First-principles data

1. rhombohedral Al3B4O12Sm in R32, #155: the Hubbard-I limit (on PBEsol, with multiplets scaled to measurement) f-ion valence in the Hubbard-I approximation 3, energy cost of promoting an electron from the occupied bands into the f states within Hubbard-I 4.1 eV
2. hexagonal As2PdSm2 in P63/mmc, #194: the Hubbard-I limit (on PBEsol, with multiplets scaled to measurement) f-ion valence in the Hubbard-I approximation 3, energy cost of promoting an electron from the occupied bands into the f states within Hubbard-I 1.7 eV